First-principles data

Compound & Space group & System & Method & Result & experiment \\
\hline
wurtzite InSb & P63mc & +1% biaxial strain in the (0001) plane & TPSS & mean atomic volume 36.5 Å^3/atom & unstrained InSb (F-43m): volume = 34.12 Å³/atom (diffraction) \\
WMo2ReS8 & P3m1 & +1% biaxial strain in the (0001) plane, other dimensions held & PBE+D3(BJ) & net magnetic moment μ 0.04 Bohr magnetons per atom & - \\
HfZrGe2O8 & I-4 & +1% biaxial strain in the (001) plane & DFT-PBE & m$_e$* 0.81 m0 & - \\
La$_2$FeAlO$_6$ & R$\bar{3}$, rhombohedral & - & CHGNet 0.3.0 (machine-learned potential) & lowest zone-center optical phonon frequency (negative if imaginary) -42.86 cm⁻¹ & - \\
PbS & I4/mmm & - & rev-vdW-DF2 & Poisson's ratio ν$_H$ in the Hill approximation 0.264 & PbS (Fm-3m): Poisson's ratio = 0.27 (295 K, Voigt-Reuss-Hill average of measured elastic constants) \\
FeMnB & Fmmm, orthorhombic & - & DFT-PBE & formation energy from the elements -0.33 eV atom⁻¹ & - \\
tin diselenide & - & sheet & HSE06@PBE & ionization potential 6.50 eV & - \\
Ga4SbAs3 & P-43m & - & GFN1-xTB (tight binding) & mean atomic volume 25.3 Å^3/atom & - \\
tantalum pentoxide & Cmmm, orthorhombic & - & WC & total-energy difference E − E_Pmmn 0.18 meV/atom & - \\
NiAs-type molybdenum mononitride & - & ε_[0001] = -0.5%, uniaxial & DFT-PBEsol & lowest zone-center optical phonon frequency (negative if imaginary) 126.5 cm⁻¹ & - \\
BaVO3 & Pm-3m & - & DFT-PBE & mean atomic volume 12.5 Å^3/atom & - \\
Pd$_4$Ni$_3$ & R$\bar{3}$m, rhombohedral & - & MEAM (force field) & mean atomic volume 13.4 Å^3/atom & - \\